Computed values

Within r2SCAN, SnGe3O8 in Immm is found to have a highest mode slope of 5.7 cm-1/GPa, a highest mode Gruneisen parameter of 1.52, a least Gruneisen parameter of modes from 50 cm-1 of -3.5 and a bulk modulus of 228 GPa.
When Mo2C (Pbcn) is measured, the bulk modulus is 307 GPa (by high-pressure x-ray diffraction). Within r2SCAN, Mo₂C in Pbcn is found to have a highest mode slope of 3.2 cm-1/GPa, a highest mode Gruneisen parameter of 1.41, a least Gruneisen parameter of modes from 50 cm-1 of 0.9 and a bulk modulus of 307 GPa.